DFT results

[r²SCAN+U] wolframite-type magnesium tungsten oxide: E_f = -2.60 eV atom⁻¹ [measured: formation enthalpy = -345.2 kcal/mol, or -2.495 eV/atom (298 K)]
[r²SCAN+rVV10] MoK2O3S in C2/m: E_f = -2.01 eV atom⁻¹
[r²SCAN+rVV10] Al2InRbTe5 in Cm: E_f = -0.65 eV atom⁻¹
[r²SCAN+D4] mercury dichloride (HgCl2) in R-3m: E_f = -0.80 eV atom⁻¹ [measured: HgCl2 (Pnma): formation enthalpy = -53.6 kcal/mol (298 K)]
[r²SCAN] Ni3CuO4 in Pm-3m: E_f = -1.02 eV atom⁻¹
[GGA-PBEsol] Sc11Er5O24 in P-1: E_f = -3.65 eV atom⁻¹
[r²SCAN] holmium digermanate (Ho2Ge2O7) in Fd-3m: E_f = -2.89 eV atom⁻¹
[r²SCAN+rVV10] stannous chlorofluoride (SnClF) in P2_1/m: E_f = -1.83 eV atom⁻¹
[r²SCAN+rVV10] SrCsAs in P4/nmm: E_f = -1.02 eV atom⁻¹
[r²SCAN] M'-YTaO4 in P2/c: E_f = -3.56 eV atom⁻¹ [measured: formation enthalpy = -2067 kJ/mol (M' monoclinic, powder, 298 K, oxide melt solution calorimetry with literature oxide enthalpies)]
[r²SCAN] Rh2SrP2 in I4/mmm: E_f = -1.05 eV atom⁻¹
[r²SCAN+D3] GaSrSiH in P-3m1: E_f = -0.53 eV atom⁻¹
[r²SCAN+rVV10] Ac2Os2I in P-6m2: E_f = -0.62 eV atom⁻¹
[r²SCAN] NaSrAg4 in F-43m: E_f = -0.17 eV atom⁻¹
[r²SCAN] Cu2CaLiP2 in P-3m1: E_f = -0.73 eV atom⁻¹
[r²SCAN] GaBiO3 in Pc: E_f = -1.67 eV atom⁻¹
[r²SCAN+rVV10] TlSbSe2 in R3m: E_f = -0.37 eV atom⁻¹
[r²SCAN] Rh3DyB2 in P6/mmm: E_f = -0.79 eV atom⁻¹
[r²SCAN+rVV10] Bi2ZnBa in I4/mmm: E_f = -0.62 eV atom⁻¹
[r²SCAN] TiVB2P in P3m1: E_f = -0.99 eV atom⁻¹
[r²SCAN] Li7AuN2 in Cmmm: E_f = -0.45 eV atom⁻¹
[r²SCAN] Ir7Co2C in P-3m1: E_f = 0.12 eV atom⁻¹
[r²SCAN] YRu2B2 in P6222: E_f = -0.54 eV atom⁻¹
[r²SCAN+rVV10] PdZrRb2As2 in P-4m2: E_f = -0.82 eV atom⁻¹
[r²SCAN] Nb3H in I-4m2: E_f = -0.12 eV atom⁻¹
[r²SCAN+rVV10] InNdS2 in R-3m, ISPIN = 1: E_f = -1.57 eV atom⁻¹
[r²SCAN] L21 InAg2Sm: E_f = -0.42 eV atom⁻¹
[r²SCAN] MoTa in P4/nmm: E_f = -0.18 eV atom⁻¹
[r²SCAN] AlRh(BO3)2 in R-3: E_f = -2.35 eV atom⁻¹
[r²SCAN+rVV10] TiCuBe2 in P4/mmm: E_f = -0.11 eV atom⁻¹
[GGA-PBEsol] SnCuHoCl6 in R3: E_f = -1.45 eV atom⁻¹
[r²SCAN] Ni16Mg6P7 in Fm-3m: E_f = -0.53 eV atom⁻¹